Simulation summary

vanadium(IV) oxide(B) | LDA+U | theoretical energy gap: 0.00 eV; vs observed: band gap 0.6 eV (give or take 0.1, in a phase that strain holds, at an unstated temperature, by infrared spectroscopy and ellipsometry, on a twinned crystal)
ordered InSe0.5S0.5 in Pmn21 | RPBE+D3 | conduction-band effective mass: 0.27 m₀
lanthanum monoarsenide in P63/mmc, hexagonal wurtzite as starting point | DFT (PBE) | ΔE_f: -1.35 eV atom⁻¹; vs observed: LaAs (NaCl structure, Fm-3m): formation enthalpy -73 kcal/mol
ordered GaP0.75As0.25 in Amm2 | DFT-LDA | theoretical E_g (direct): 1.290 eV
ordered Zr0.25Hf0.75N in Cmmm | PET-OMat-S (machine-learned potential) | lowest zone-center optical phonon frequency (negative if imaginary): 111.3 1/cm
MoCrSb4 in P2 | PET-OMat-S (machine-learned potential) | ΔE_f: 0.16 eV atom⁻¹
Ba2SrTi3O9 in Cmmm, +2% (001) biaxial strain | rigid-ion Morse (force field) | elastic strain energy: 6.516 meV per atom | average in-plane stress (tensile positive): 4.049 GPa
ZrPtSe4 in P2/m | rVV10 | ΔE_f: -0.74 eV atom⁻¹